{"formula": "Ga2Al2N3P", "sg": "R3m, No. 160", "case": "under biaxial strain of +1% in the (0001) plane", "xc": "HSE", "mean density of states in a window of roughly ±0.2 eV centred on EF [states/eV per atom]": 0.034}
{"formula": "ThTlCuSe3", "sg": "Cmcm", "xc": "BEEF-vdW", "median energy of optical transitions [eV]": 4.314}
{"formula": "Mo15Co", "sg": "Pm-3m", "case": "+1.5% uniaxial strain along [111]", "xc": "GGA-PBEsol", "mean density of states in a window of roughly ±0.4 eV centred on EF [states/eV per atom]": 0.802, "degree of spin polarisation around EF [%]": -3.69, "maximum site-projected spin moment [Bohr magnetons]": 1.248, "energy difference ΔE with respect to the unstrained lattice [meV per atom]": 2.818, "stress along the uniaxial loading direction (positive for tension) [GPa]": 4.047}
{"formula": "Zr2WReS8", "sg": "Pmm2", "xc": "GFN1-xTB (tight binding)", "remark": "doubtful: it relaxed to a cell whose proportions differ from the given one's by over 8%", "atomic volume [Å³/atom]": 18.8}
{"formula": "NbNiSi3", "sg": "Cmmm, No. 65", "xc": "GGA-PBEsol", "formation energy [eV per atom]": -0.36}
{"formula": "In3S4", "sg": "Fd-3m", "case": "-0.5% uniaxial strain along [001]", "xc": "r²SCAN", "mean density of states in a window of roughly ±0.4 eV centred on EF [states/eV per atom]": 0.329, "energy difference ΔE with respect to the unstrained lattice [meV per atom]": 0.054, "stress along the uniaxial loading direction (positive for tension) [GPa]": -0.163}
{"formula": "alpha-lead(II) oxide", "case": "+1% uniaxial strain parallel to [110]", "xc": "r²SCAN+rVV10", "atomic volume [Å³/atom]": 19.9, "observed": "unstrained PbO (P4/nmm): volume = 19.84 Å³/atom (diffraction)"}
{"formula": "Zr4N3O", "sg": "Cmmm, No. 65", "xc": "SevenNet-l3i5 (machine-learned potential)", "remark": "without LO-TO splitting", "highest phonon wavenumber at q = 0 (without LO–TO splitting) [1/cm]": 518}
{"formula": "C3H7NO2", "sg": "P-1", "xc": "DFT-LDA", "remark": "doubtful", "harmonic mean of the directional hole effective masses [m_0]": 4.449}
{"formula": "C14H14N4O6", "sg": "P-1, No. 2", "xc": "PET-MAD-S 1.6+D3(BJ) (machine-learned potential)", "atomic volume [Å³/atom]": 8.7, "observed": "volume = 9.09 Å³/atom (100 K, diffraction)"}
{"formula": "CSi7", "sg": "P-4m2, No. 115", "xc": "DFT-LDA", "mean density of states in a window of roughly ±0.2 eV centred on EF [states/eV per atom]": 0.047}
{"formula": "Na4SrCSe", "sg": "P-6m2, No. 187", "xc": "DFT-LDA", "mean density of states in a window of roughly ±0.2 eV centred on EF [states/eV per atom]": 0.221}
{"formula": "CaLiBi", "sg": "P63/mmc, No. 194", "xc": "rev-vdW-DF2", "formation energy [eV per atom]": -0.80}
{"formula": "VWTa2C4", "sg": "R-3m, No. 166", "xc": "vdW-DF3-opt2", "computed band-gap energy [eV]": 0.00}
{"formula": "high-temperature La2WO6", "case": "under biaxial strain of -0.75% in the (001) plane", "xc": "HSE", "computed band-gap energy [eV]": 4.37}
{"formula": "CaAg6Ge2", "sg": "P4/mmm", "xc": "HSE", "computed band-gap energy [eV]": 0.00}